Computed values

When lithium niobate (No. 99) is calculated with DFT-HSE06, the computed VBM–CBM gap is 3.40 eV. Measurements on LiNbO3 (R3c) find a band gap of 4.0 eV (approximate).
When a 2D sheet of SeTeW is calculated with DFT-HSE06, the computed VBM–CBM gap is 1.83 eV.
We ran DFT-PBEsol on HgCdSTe (R3m) (at 2 GPa) and found that its computed VBM–CBM gap is 0.00 eV.
We ran DFT-PBEsol on the chromium tungsten nitride CrWN2 (No. 25) (sheared by +1.5% between the [010] and [001] axes) (remark: doubtful) and found that its computed VBM–CBM gap is 0.00 eV.
When C2HfSi (No. 156) is calculated with HSE06@PBE, the computed VBM–CBM gap is 1.76 eV.
When antimony telluride (No. 166) (+1% biaxial strain parallel to (0001), zero out-of-plane strain) is calculated with PBE+D3(BJ), the computed VBM–CBM gap is 0.00 eV. Experimentally, unstrained Sb2Te3 (R-3m) has a band gap of 0.3 eV (300 K).
When defect chalcopyrite mercury gallium selenide is calculated with PBE0@PBE, the computed VBM–CBM gap is 2.45 eV. Experimentally, it has a band gap of 1.95 eV (defect chalcopyrite, 298 K).
When the lead zirconium titanium oxide Pb3Zr2TiO9 (No. 6) (+1% (001) biaxial strain) is calculated with DFT-PBE, the computed VBM–CBM gap is 2.44 eV.
When ordered MoS0.5Se1.5 (No. 156) (-1.5% (0001) biaxial strain) is calculated with HSE06@PBE, the computed VBM–CBM gap is 1.14 eV.
When Ti2PdZn (P4/mmm) is calculated with SCAN, the computed VBM–CBM gap is 0.00 eV.
We ran DFT-PBE on the tantalum tungsten silicide TaW3Si8 (No. 12) (+2% uniaxial deformation along [100]) and found that its computed VBM–CBM gap is 0.00 eV.
We ran vdW-DF on TaNbN2 (Pmma) (+1% uniaxial strain along [010]) and found that its computed VBM–CBM gap is 0.00 eV.
We ran r²SCAN+rVV10 on NaZn2Ge2 (I4/mmm) (on the lattice of SrZn2Ge2) and found that its computed VBM–CBM gap is 0.00 eV.
We ran DFT-PBEsol on the hafnium platinum silicide HfPt6Si6 (No. 191) (at a pressure of 5 GPa) and found that its computed VBM–CBM gap is 0.00 eV.
We ran optB88-vdW on ordered Mo0.5W0.5S2 (No. 187) and found that its computed VBM–CBM gap is 0.91 eV. In experiments on Mo0.5W0.5S2 (alloy, P63/mmc), the band gap is 1.4 eV (photoluminescence at ambient conditions).
When BCIn2W2 (No. 38) (with the lattice vectors of W2Al2BC) is calculated with revPBE, the computed VBM–CBM gap is 0.00 eV.
We ran HSE06@PBE on tetragonal lithium indium oxide (+3.6% (100) biaxial strain) and found that its computed VBM–CBM gap is 3.06 eV. In experiments on LiInO2 (I41/amd), the optical gap is 4.0 eV (from a Tauc plot, at an unstated temperature, by diffuse reflectance, on a powder).
When the indium gallium aluminum selenide InGa5Al2Se8 (No. 156) (+1.5% (0001) biaxial strain) is calculated with PBE+D3(BJ), the computed VBM–CBM gap is 0.60 eV.
We ran GLLB-SC on AlAs6Ga6InP2 (No. 8) and found that its computed VBM–CBM gap is 1.40 eV.
When laffittite (AgAsHgS3) (-1% (001) biaxial strain) is calculated with HSE06@PBE, the computed VBM–CBM gap is 2.04 eV. In experiments on unstrained AgAsHgS3 (Cc), the optical gap is 1.9 eV (at an unstated temperature).
We ran RPBE on rhombohedral BiAlO3 (R3c) and found that its computed VBM–CBM gap is 2.97 eV.
We ran DFT-PBEsol on ReWS4 (P-3m1) (on the lattice of TaWS4) and found that its computed VBM–CBM gap is 0.00 eV.
We ran DFT (LDA) on the tantalum vanadium oxide Ta3VO10 (No. 6) and found that its computed VBM–CBM gap is 1.50 eV.
We ran HSE06@PBE on rock-salt silver chloride (No. 225) and found that its computed VBM–CBM gap is 2.35 eV. When it is measured, the band gap is 3.2 eV (298 K).